Simulation summary

pyrochlore Ir<sub>2</sub>Ca<sub>2</sub>O<sub>7</sub> by Meep, on r2SCAN -> ER of the wire-grid polarizer (WGP) at 248 nm 15.0 dB, WGP transmission T (λ = 248 nm) 47 %
Zr2Pd2Au [Cmcm] by r²SCAN -> V/N 18 A^3/atom
Co<sub>2</sub>Nb<sub>4</sub>N [Fd-3m, no. 227] by r²SCAN -> calculated energy band gap 0.0 eV
WLu<sub>6</sub>O<sub>12</sub> [R-3, no. 148] by r2SCAN+rVV10 (remark: without LO-TO splitting) -> ω<sub>max</sub>(Γ) 808 1/cm
Pd<sub>3</sub>LaSe<sub>4</sub> [Pm-3n, no. 223] by r²SCAN -> total magnetic moment per atom 0.0 μ_B/atom
Zn<sub>2</sub>TeSe [P-4m2, no. 115] by r2SCAN+rVV10 -> energy separation to the next conduction band at the CBM 1.54 eV, smallest energy separation to the next band among states near the valence band maximum 0.00 eV, minimum eigenvalue of the hole effective-mass tensor 0.43 mₑ, hole effective mass in the heaviest direction 0.62 mₑ, abs(E<sub>v</sub>↑ − E<sub>v</sub>↓) 0.00 eV, splitting between the top two valence bands at the VBM 0.00 eV
orthorhombic TiY<sub>2</sub>O<sub>5</sub> [Pnma, no. 62] by r2SCAN, without spin-orbit coupling, over all directions -> CBM effective mass 2.47 mₑ
NiSnBr6 [P-31c] by r2SCAN+rVV10 -> theoretical density 4.83 g/cm³, energy above the convex hull of competing phases -6 meV per atom, cohesion energy 2.87 eV/atom
Ti4TaC4 [I4/m] by r²SCAN -> bulk modulus B 227 GPa
chalcopyrite SnMgAs<sub>2</sub> by DD-r2SCANH with spin-orbit coupling -> calculated energy band gap 1.4 eV
Zr4TiN5 [I4/m] by r2SCAN, for the best-conducting or the mean polarisation -> lowest plasmon energy (best-conducting or mean polarization) 3.17 eV
ZnBi<sub>2</sub>O<sub>4</sub> [C2/m, no. 12] by r2SCAN+rVV10 -> maximum acousto-optical figure of merit n⁶p²/(ρv³) for longitudinal sound waves 48.20 10⁻¹⁵ s³/kg, maximum Brillouin figure of merit n⁷p²/(ρv) 778.8 10⁻⁹ m² s/kg, pressure derivative of the average refractive index (dn/dP) 14.60 10⁻³ per GPa, maximum stress-optic coefficient 21.67 per TPa
MgSr<sub>3</sub>Si<sub>2</sub>O<sub>8</sub> [C2/c, no. 15] by r2SCAN, quasi-harmonic to first order -> mean linear thermal expansion coefficient at room temperature from r2SCAN 10.4 ppm/K, average linear thermal expansion coefficient from 300 to 1000 K calculated with r2SCAN 11.8 ppm/K, mode-averaged Grüneisen parameter at room temperature calculated with the r²SCAN functional 1.40, isochoric temperature derivative of pressure at room temperature from r2SCAN 3.32 MPa/K
MoTi<sub>3</sub>B<sub>4</sub> [Pm, no. 6] by r²SCAN -> theoretical density 5.64 g/cm³, energy above the convex hull of competing phases -2 meV per atom, cohesion energy 6.44 eV/atom, N(E<sub>F</sub>) 0.39 per eV per atom
V<sub>4</sub>MgCu<sub>3</sub>O<sub>14</sub> [P1, no. 1] by r2SCAN+U -> calculated energy band gap 2.0 eV
K2NaCrF6 [Fm-3m] by r2SCAN+U (remark: the magnetic order is undecided) -> maximum magnetic moment on an individual atom 2.40 μB, magnetization 0.25 T, energy change from FM to the most stable non-FM ordering 0.0 meV per magnetic atom
AuMg<sub>6</sub> [Cmcm, no. 63], (113) face by r²SCAN -> γ<sub>surf</sub> 0.8 J/m^2
Ga<sub>2</sub>BiS<sub>4</sub> [P4/nnc, no. 126] by r²SCAN -> electronic part of the relative permittivity (ε<sub>el</sub>) 6.34, min. optical phonon freq. (Γ point) 35 1/cm, highest zone-centre vibrational frequency including the LO shift 400 1/cm, mean wavenumber of the polar vibrational modes 105 1/cm
In<sub>2</sub>BaTe<sub>4</sub> [Cccm, no. 66] by r²SCAN -> shear elastic modulus 13 GPa, modulus of elasticity 32 GPa
FeZr<sub>3</sub>N [Cmcm, no. 63], (130) face by r²SCAN -> WF 3.8 eV
Al<sub>5</sub>Cu<sub>2</sub>Zr [I4/mmm, no. 139] by r²SCAN -> bulk modulus B 121 GPa
Te<sub>2</sub>Se [P6<sub>3</sub>mc, no. 186] by r²SCAN -> r2SCAN electron-phonon coupling constant λ at a doping of 0.1 holes per atom 0.62, logarithmic average phonon frequency ω<sub>log</sub> at 0.1 holes per atom in r2SCAN 6.6 meV, r2SCAN superconducting transition temperature from anisotropic theory with 0.1 holes per atom 1.8 K, r2SCAN superconducting transition temperature at a doping of 0.1 holes per atom 1.7 K
CdAs2 [P-3m1], (11-21) surface by r2SCAN+D4 -> γ<sub>surf</sub> 0.4 J/m^2
CsNdCdTe3 [Cmcm], (010) surface by r2SCAN+rVV10 -> γ<sub>surf</sub> 0.3 J/m^2
EuPb<sub>2</sub>I<sub>6</sub> [R-3m, no. 166] by Boltzmann equation in r2SCAN+rVV10 (remark: without scattering by spins) -> average κ<sub>lat</sub> (r2SCAN+vdW, 300 K) 0.674 W/mK
BeSiAsP [Cc] by an optimally tuned hybrid with spin-orbit coupling -> calculated energy band gap 1.8 eV
In<sub>2</sub>Ba<sub>3</sub>O<sub>6</sub> [I4/mmm, no. 139] by r²SCAN -> V/N 17 A^3/atom; vs measured: volume = 17.29 Å³/atom (diffraction)
ordered chalcopyrite SnZnP<sub>2</sub> by HSE -> BTE-calculated κ<sub>latt</sub> in the direction of easiest heat flow at room temperature (DFT-HSE06) 39.02 W/mK
InFeLi<sub>2</sub>O<sub>4</sub> [I-4m2, no. 119] by r2SCAN+U -> total magnetic moment per atom 0.0 μ_B/atom
V<sub>2</sub>CaO<sub>6</sub> [Pbcn, no. 60] by r²SCAN -> κ<sub>L</sub> along a at room temperature (BTE, r2SCAN) 3.31 W/mK, κ<sub>ph</sub>(300 K) parallel to b from the Peierls–Boltzmann equation at the r²SCAN level 2.34 W/mK, lattice thermal conductivity along the c axis at room temperature (BTE, r2SCAN) 5.27 W/mK, r2SCAN BTE mean free path Λ<sub>50</sub> at 50% thermal conductivity accumulation at room temperature 12.2 nm, directionally averaged lattice thermal conductivity κ<sub>l</sub> at room temperature for a monoisotopic composition (Peierls–Boltzmann equation, r2SCAN) 3.67 W/mK, four-phonon scattering rate of heat-carrying phonons normalized to their total rate at room temperature (Boltzmann equation, r2SCAN functional) 7.0 %
Bi<sub>2</sub>La<sub>4</sub>Te [I4/mmm, no. 139] by r2SCAN+rVV10 (remark: the magnetic order is undecided) -> total magnetic moment per atom 0.0 μ_B/atom
Nb<sub>2</sub>TiZnO<sub>8</sub> [P2, no. 3], (11-1) face by r2SCAN+rVV10 -> γ<sub>surf</sub> 1.3 J/m^2